Simulation summary

Formula; Space group; Case; Method; Remark; Result; observed
MgZn3Te4; #156; -; HSE06@PBE; -; calculated direct band gap 1.988 eV; MgZn3Te4 (alloy, F-43m): band gap = 2.4 eV (UV-vis-NIR transmittance)
Na3BrI2; P-3m1; -; DFT-PBE; without LO-TO splitting; maximum zone-center phonon frequency (no LO-TO splitting) 175 1/cm; -
WMo3Si8; #12; biaxially strained by +1.6% in the (001) plane; DFT-r2SCAN; -; "electronic DOS in a window of about ±0.4 eV centered on the Fermi energy 0.106 states/eV per atom; energy difference ΔE with respect to the unstrained lattice 10.91 meV per atom; mean in-plane stress (negative in compression) 8.034 GPa"; -
K2TaNbO6; #25; -; HSE06@PBE; -; calculated direct band gap 3.940 eV; -
MoCoZn2; #123; shear strain of +4.5% between the [001] and [110] directions; DFT-PBE; -; "electronic DOS in a window of about ±0.2 eV centered on the Fermi energy 1.094 states/eV per atom; average vF 2.579 10⁵ m/s; degree of spin polarisation around EF -57.13 %; highest spin moment of any atom 1.595 μ_B; energy difference ΔE with respect to the unstrained lattice 8.014 meV per atom; tangential stress 4.215 GPa"; -
L12 MnPt3; -; -; DFT-PBEsol; -; "C12 200.0 GPa; C44 130.1 GPa; highest spin moment of any atom 3.693 μ_B; isotropic Poisson ratio (VRH) 0.317; longitudinal wave velocity of the polycrystalline aggregate 4.614 km s⁻¹; shear sound speed (polycrystalline) 2.389 km s⁻¹"; ordered moment = 3.64 μB (Cu3Au type, for Mn)
HZO (HfZrO4); #115; biaxially strained by +4.5% in the (001) plane; DFT-PBEsol; -; (001) out-of-plane strain -1.434 %; -
SnSi3CGe3; #8; biaxially strained by +0.75% in the (010) plane; DFT-PBEsol; -; "cell length a 12.65 Å; unit-cell parameter b 3.755 Å; c-axis lattice parameter 6.700 Å; crystal density 4.583 g/cm³; average nearest-neighbour interatomic distance 2.202 Å; d_min(Si–first shell) 1.911 Å"; -
MoTe2; -; sheet; DFT-r2SCAN; doubtful; electronic DOS in a window of about ±0.2 eV centered on the Fermi energy 0.155 states/eV per atom; -
Fe2Co3Ni3; #99; uniaxial [110] strain of -1.5%; MEAM (force field); -; cell volume per atom 11.2 Å³/atom; -
ZnSn3O4; #99; at 0.5 GPa; DFT (LDA); -; calculated direct band gap 1.635 eV; -
GeSiO4; Cmmm; +1% biaxial strain in the (100) plane; GW (G0W0 from PBE); -; calculated direct band gap 5.196 eV; -
manganese(II) fluoride (MnF2); #136; fixed FeF2 cell; DFT-PBEsol; -; "average nearest-neighbour interatomic distance 2.007 Å; mean bond length between the Mn site and its 6 nearest neighbours 2.065 Å"; -
Sr2Y2CP2; #187; uniaxial [1-100] strain of +3%; DFT-PBEsol; -; mean lateral strain ε_lat -1.063 %; -
orthorhombic magnesium silicon nitride; -; biaxially strained by +3% in the (010) plane; HSE06@PBE; -; calculated direct band gap 5.472 eV; MgSiN2 (Pna21): smallest direct gap = 6.35 eV (film, optical transmittance)
In3V3N8; #174; -; PET-OMat-S+D3(BJ) (machine-learned potential); without LO-TO splitting; maximum zone-center phonon frequency (no LO-TO splitting) 898 1/cm; -
wurtzite AlN; P63mc; +1.5% biaxial strain in the (0001) plane; r2SCAN+D3(BJ); -; "energy difference ΔE with respect to the unstrained lattice 6.831 meV per atom; mean in-plane stress (negative in compression) 6.936 GPa"; -
Sr2ZnH6; #139; -; DFT-PBEsol; -; cell volume per atom 11.2 Å³/atom; -
ScNbSiGe; #26; -; DFT-PBEsol; -; E_f -0.70 eV/atom; -
CaCdAsBr; #25; -; revPBE+D3(BJ); doubtful; orientationally averaged effective hole mass (harmonic average) 1.788 m_e; -
Co3InPbS2; #166; biaxially strained by -4.5% in the (0001) plane; PET-OMat-S (machine-learned potential); -; "energy difference ΔE with respect to the unstrained lattice 42.71 meV per atom; mean in-plane stress (negative in compression) -10.34 GPa"; -
LaInTe3; #156; -; PBE+D3(BJ); -; E_f -0.83 eV/atom; -
rokühnite (H4FeO2Cl2); -; -; DFT-PBEsol; -; highest spin moment of any atom 3.338 μ_B; -
cubic zinc telluride; -; -; rSCAN; without LO-TO splitting; maximum zone-center phonon frequency (no LO-TO splitting) 178 1/cm; highest zone-centre phonon = 176.8 cm⁻¹ (inelastic neutron scattering at room temperature)